Simulation summary

N₅Sc₃Y₂ (R3̄m, rhombohedral) was studied in PET-OMat-S (machine-learned potential) (remark: without LO-TO splitting), where its maximum zone-center phonon frequency (no LO-TO splitting) equals 594 cm^-1.
Within PBE, AlAsGa₂Sb₂ (Imm2, orthorhombic) (remark: without LO-TO splitting) is found to have a maximum zone-center phonon frequency (no LO-TO splitting) of 329 cm^-1.
Within PBE, HfNiSi (F-43m) (at 4 GPa) (remark: without LO-TO splitting) is found to have a maximum zone-center phonon frequency (no LO-TO splitting) of 311 cm^-1.
BIn₂N₅Sc₂ (Cm, monoclinic) was studied in PET-OMat-S+D3(BJ) (machine-learned potential) (remark: without LO-TO splitting), where its maximum zone-center phonon frequency (no LO-TO splitting) equals 1122 cm^-1.
SrCd2P2 (P-3m1) was studied in SevenNet-l3i5 (machine-learned potential) (remark: without LO-TO splitting), where its maximum zone-center phonon frequency (no LO-TO splitting) equals 234 cm^-1.
ordered Sb₂Te₀.₇₅Se₂.₂₅ (Pm, monoclinic) was studied in PET-OMat-S+D3(BJ) (machine-learned potential) (remark: without LO-TO splitting), where its maximum zone-center phonon frequency (no LO-TO splitting) equals 207 cm^-1.
Within Tersoff (force field), Si (C2/m) (remark: without LO-TO splitting) is found to have a maximum zone-center phonon frequency (no LO-TO splitting) of 616 cm^-1. As measured, Si (diamond, Fd-3m) has a highest zone-centre phonon of 521 cm⁻¹ (Raman scattering).
Within PBE, HgZnTe2 (R3m) (remark: without LO-TO splitting) is found to have a maximum zone-center phonon frequency (no LO-TO splitting) of 163 cm^-1.
TiTaAl2 (C2/m) was studied in MACE-MPA-0 (machine-learned potential) (remark: without LO-TO splitting), where its maximum zone-center phonon frequency (no LO-TO splitting) equals 290 cm^-1.
TiMoS4 (P-6m2) was studied in GFN1-xTB (tight binding) (remark: doubtful: it relaxed to a cell whose proportions differ from the given one's by over 8%; without LO-TO splitting), where its maximum zone-center phonon frequency (no LO-TO splitting) equals 395 cm^-1.
C15 Zn₂Zr (Fd3̄m, cubic) was studied in MACE-MPA-0 (machine-learned potential) (remark: without LO-TO splitting), where its maximum zone-center phonon frequency (no LO-TO splitting) equals 190 cm^-1.
Within PBEsol, ordered Ba₀.₅Sr₀.₅ZrO₃ (Pmm2, orthorhombic) (remark: without LO-TO splitting) is found to have a maximum zone-center phonon frequency (no LO-TO splitting) of 750 cm^-1.
Within SevenNet-l3i5 (machine-learned potential), FeCoNi2B4 (Pm) (remark: without LO-TO splitting) is found to have a maximum zone-center phonon frequency (no LO-TO splitting) of 676 cm^-1.
Within PBE, vacancy-ordered double perovskite Br₆Cs₂Sn (Fm3̄m, cubic) (using the Cs₂SnCl₆ cell parameters) (remark: without LO-TO splitting) is found to have a maximum zone-center phonon frequency (no LO-TO splitting) of 204 cm^-1. In experiments on unstrained Br6Cs2Sn (Fm-3m), the highest zone-centre phonon is 222 cm⁻¹ (298 K, nu3 (t1u) mode).
ordered AlP₀.₅Sb₀.₅ (R3m, rhombohedral) (at p = 2 GPa) was studied in LAK (remark: without LO-TO splitting), where its maximum zone-center phonon frequency (no LO-TO splitting) equals 437 cm^-1.
hexagonal O₃Y₂ (P3̄m1, trigonal) was studied in revPBE (remark: without LO-TO splitting), where its maximum zone-center phonon frequency (no LO-TO splitting) equals 472 cm^-1. Experiment gives O3Y2 (Ia-3) a highest zone-centre phonon of 592 cm⁻¹ (powder, Raman).
HfPtS₄ (P2/m, monoclinic) (-1% biaxial strain parallel to (100)) was studied in vdW-DF-C09 (remark: without LO-TO splitting), where its maximum zone-center phonon frequency (no LO-TO splitting) equals 354 cm^-1.
Within MACE-MPA-0+D3(BJ) (machine-learned potential), AlBN₂ (P6̄m2, hexagonal) (remark: without LO-TO splitting) is found to have a maximum zone-center phonon frequency (no LO-TO splitting) of 1249 cm^-1.
Within MACE-MPA-0 (machine-learned potential), Al2O2Se (I4/mmm) (remark: without LO-TO splitting) is found to have a maximum zone-center phonon frequency (no LO-TO splitting) of 655 cm^-1.
gray selenium (Se) (at p = 4 GPa) was studied in PBE+D3 (remark: without LO-TO splitting), where its maximum zone-center phonon frequency (no LO-TO splitting) equals 204 cm^-1. Experimentally, Se (trigonal selenium, P3121) at ambient pressure has a highest zone-centre phonon of 237 cm⁻¹ (single crystal, A1, Raman).
Within PET-MAD-S 1.6 (machine-learned potential), ordered Si₂.₅Ge₀.₅C₂ (R3m, rhombohedral) (remark: without LO-TO splitting) is found to have a maximum zone-center phonon frequency (no LO-TO splitting) of 884 cm^-1.
Within PBE, L12 Fe3Pt (Pm-3m) (at 6 GPa) (remark: without LO-TO splitting) is found to have a maximum zone-center phonon frequency (no LO-TO splitting) of 288 cm^-1.
Within r²SCAN, KO₃Ta (Pm3̄m, cubic) (-1% biaxial strain parallel to (001)) (remark: without LO-TO splitting) is found to have a maximum zone-center phonon frequency (no LO-TO splitting) of 557 cm^-1. Experimentally, unstrained KO3Ta (Pm-3m) has a highest zone-centre phonon of 543 cm⁻¹ (powder, 300 K, infrared reflectivity).
Within PET-MAD-S 1.6 (machine-learned potential), BC2As (Pmm2) (remark: without LO-TO splitting) is found to have a maximum zone-center phonon frequency (no LO-TO splitting) of 985 cm^-1.
Within PET-MAD-S 1.6 (machine-learned potential), In5PAs4 (R3m) (remark: without LO-TO splitting) is found to have a maximum zone-center phonon frequency (no LO-TO splitting) of 312 cm^-1.
Within r²SCAN+rVV10, ordered GaTe₀.₅Se₀.₅ (R3m, rhombohedral) (-1.5% biaxial strain parallel to (0001)) (remark: without LO-TO splitting) is found to have a maximum zone-center phonon frequency (no LO-TO splitting) of 300 cm^-1.
Within PBEsol, ferroelectric LiTaO3 (R3c) (remark: without LO-TO splitting) is found to have a maximum zone-center phonon frequency (no LO-TO splitting) of 906 cm^-1.
MoNb₃S₇Se (P3m1, trigonal) was studied in GFN1-xTB (tight binding) (remark: doubtful: it relaxed to a cell whose proportions differ from the given one's by over 8%; without LO-TO splitting), where its maximum zone-center phonon frequency (no LO-TO splitting) equals 365 cm^-1.
GaO₃Sc (R32, rhombohedral) was studied in MACE-MPA-0 (machine-learned potential) (remark: without LO-TO splitting), where its maximum zone-center phonon frequency (no LO-TO splitting) equals 628 cm^-1.
Hf₂N₃Si (C2/m, monoclinic) was studied in PET-OMat-S (machine-learned potential) (remark: without LO-TO splitting), where its maximum zone-center phonon frequency (no LO-TO splitting) equals 665 cm^-1.
Within GFN1-xTB (tight binding), a 2D slab of PtSe₂ (+1% in-plane biaxial strain) (remark: without LO-TO splitting) is found to have a maximum zone-center phonon frequency (no LO-TO splitting) of 216 cm^-1.
fluorite-type O₂Si was studied in PBEsol (remark: without LO-TO splitting), where its maximum zone-center phonon frequency (no LO-TO splitting) equals 608 cm^-1. Measurements on O2Si (rutile (stishovite), P42/mnm) find a highest zone-centre phonon of 967 cm⁻¹ (Raman scattering).